DFT results

| compound | symmetry | system | measured | method | result |
|---|---|---|---|---|---|
| L12 VPd3 | - | (001) in-plane biaxial strain of +1% | - | PBEsol+SOC | net spin moment 0.3 μB per atom |
| IrCo3 | Imm2 | - | - | MACE-MPA-0 (machine-learned potential) | volume per atom 12 Å³ per atom |
| Mo4IrRhCu2 | P4/mmm | - | - | DFT (PBEsol) | lowest zone-centre optic mode frequency (negative when imaginary) 88.32 cm^-1 |
| Ti10Mn8FeCo | I4/mmm | - | - | MACE-MPA-0 (machine-learned potential) | lowest zone-centre optic mode frequency (negative when imaginary) 66.01 cm^-1 |
| Sr2Ag2PSb | P-6m2 | at 1 GPa | - | DFT (PBEsol) | calculated VBM–CBM gap 0.0 eV |
| diamond-cubic Ge | - | - | - | MS2 | calculated smallest valence-to-conduction band gap at the same k-point 0.478 eV |
| Tl2O | - | freestanding sheet | - | HSE06 hybrid DFT | E_vac − E_VBM 5.2 eV |
| TaTiW2 | P4/mmm | - | - | TPSS | density of states within about 0.4 eV of the Fermi energy 1.180 states/eV per atom |
| C5H5ClIN | P21/m | -1.5% uniaxial strain along [001] | unstrained C5H5ClIN (P21/m): volume 14.63 Å³/atom (295 K, diffraction) | rVV10 | volume per atom 14 Å³ per atom |
| Gd3Si7 | Cmmm | - | - | HSE06 hybrid DFT | enthalpy of formation -0.3 eV per atom |
| CrCoNi6 | I4/mmm | - | - | r2SCAN meta-GGA | net spin moment 0.6 μB per atom |
| LiAgAl2Sn2Se8 | Imm2 | under uniaxial strain of +0.5% in the [001] direction | - | PET-OMat-S (machine-learned potential) | strain energy 0.056 meV per atom; uniaxial normal stress (compression negative) 0.147 GPa |